First-principles data

Task: estimate the r²SCAN result for Ti5Se4 (I4/m, tetragonal).
Answer: lattice parameter a 9.680 Å, c lattice constant 3.496 Å, crystallographic density Dx 5.629 g/cm3, ⟨dNN⟩ 2.600 Å, shortest Se–neighbor distance in the first coordination shell 2.589 Å and d_max from Se to its first coordination shell 2.686 Å

Q: What does r2SCAN+rVV10 give for Hf4CO (I41md, tetragonal)?
A: The density of states N(E) averaged over approximately EF ± 0.4 eV is 0.380 states/eV per atom.

Task: estimate the r2SCAN+D3(BJ) result for SiSSe (Pmm2, orthorhombic).
Answer: crystallographic density Dx 3.379 g/cm3, ⟨dNN⟩ 2.201 Å, lattice parameter a 3.405 Å, b 3.507 Å, c lattice constant 5.724 Å and mean bond length between the Si site and its 4 nearest neighbours 2.221 Å
Experimentally, SiSSe (phase not stated) has a density of 2.67 g/cm³ (orthorhombic, shock-synthesised, X-ray density).

Task: estimate the PBEsol+D3(BJ) result for ordered Mg3Ga0.5Al0.5 (P4/mmm, tetragonal) (remark: doubtful: it includes the strain energy of another functional's geometry).
Answer: E_f -0.04 eV/atom

Task: estimate the rigid-ion Morse (force field) result for ordered Sr0.2Ba0.8O (C2/m, monoclinic).
Answer: min. optical phonon freq. at Γ (imag. as negative) 66.09 cm^-1

Q: What does GGA-PBEsol give for ordered Zr0.5Ti0.5NH (P4mm, tetragonal) (remark: without LO-TO splitting)?
A: The highest phonon wavenumber at q = 0 (without LO–TO splitting) is 1050 cm^-1.

Q: What does r2SCAN+D3(BJ) give for C5FeO5 (C2/c, monoclinic) (+1% biaxial strain in the (001) plane)?
A: The computed band gap is 3.87 eV.

Task: estimate the MACE-MPA-0+D3(BJ) (machine-learned potential) result for bismuth antimonate (Cmc21, orthorhombic).
Answer: V/N 13.4 Å3/atom
Experiment gives BiSbO4 (C2/c) a volume of 12.86 Å³/atom (293 K, diffraction).

Q: What does HSE06+D3(BJ) give for C4H12F2CuN20 (P4nc, tetragonal)?
A: The elastic stiffness constant C44 is 14.31 GPa, the highest spin magnetic moment among all atomic sites is 0.775 μB and the Poisson's ratio (Hill) is 0.242.

Task: estimate the SevenNet-0 (machine-learned potential) result for Ca2Cu3Zn (R-3m, rhombohedral).
Answer: elastic stiffness constant C44 10.91 GPa, Poisson's ratio (Hill) 0.407, longitudinal sound velocity vl (polycrystalline) 3.849 km s⁻¹, vt (polycrystal) 1.523 km s⁻¹ and Debye temperature ΘD from the average sound velocity 195.0 K

Q: What does GGA-PBEsol give for Pb2MoO4 (I4/mmm)?
A: The V/N is 14.1 Å3/atom.

Q: What does optB88-vdW give for TaIr3 (I4/mmm)?
A: The density of states N(E) averaged over approximately EF ± 0.2 eV is 0.587 states/eV per atom and the structural energy difference relative to the Pm-3m form is 68.31 meV/atom.

Task: estimate the GGA-PBEsol result for ZrVSi2O7 (C2) (spins alternating (010) planes).
Answer: net spin moment 0.00 Bohr magnetons per atom

Q: What does BEEF-vdW give for caesium manganese bromide (P63/mmc, hexagonal) (+2% biaxial strain in the (0001) plane) (remark: not the ground state)?
A: The net spin moment is 1.00 Bohr magnetons per atom.

Task: estimate the DD-RSH-CAM result for ordered Cs2Rb2Zn0.5Hg0.5Bi2 (C2/m, monoclinic) (at 0.5 GPa).
Answer: computed lowest direct bandgap 1.430 eV

Q: What does GFN1-xTB (tight binding) give for PtMoS4 (C2/m, monoclinic) (remark: doubtful: it relaxed to a cell whose proportions differ from the given one's by over 8%; without LO-TO splitting)?
A: The highest phonon wavenumber at q = 0 (without LO–TO splitting) is 312 cm^-1.

Task: estimate the r²SCAN result for IrCoNi2Al4 (Pmmm).
Answer: V/N 12.2 Å3/atom

Q: What does MEAM (force field) give for Co3Ni2 (P4/mmm, tetragonal) (+2.25% biaxial strain in the (110) plane)?
A: The E_strain is 9.311 meV/atom and the direction-averaged in-plane stress σip (positive for tension) is 5.852 GPa.

Q: What does HSE give for VCrP (P-31m, trigonal)?
A: The V/N is 13.8 Å3/atom.

Task: estimate the HSE06+D3 result for CH3F2NOS (P-1, triclinic).
Answer: computed lowest direct bandgap 7.052 eV

Task: estimate the r²SCAN result for SrMn3O4 (P4/mmm) (on the lattice of SrCu3O4) (remark: doubtful).
Answer: net spin moment 1.38 Bohr magnetons per atom

Q: What does PET-OMAD-S (machine-learned potential) give for Ga8N3Sb5 (P3m1, trigonal)?
A: The elastic stiffness constant C11 is 60.86 GPa, the elastic stiffness constant C12 is 72.44 GPa, the elastic stiffness constant C13 is 49.10 GPa, the elastic stiffness constant C33 is 110.0 GPa and the elastic stiffness constant C44 is 20.40 GPa.

Task: estimate the rVV10 result for C10H12N2O8S2 (P-1) (+1% biaxial strain in the (001) plane) (remark: doubtful).
Answer: electron band mass 6.11 m0

Q: What does r2SCAN+rVV10 give for Hf4SiC5 (R3m, rhombohedral)?
A: The E_f is 0.16 eV/atom.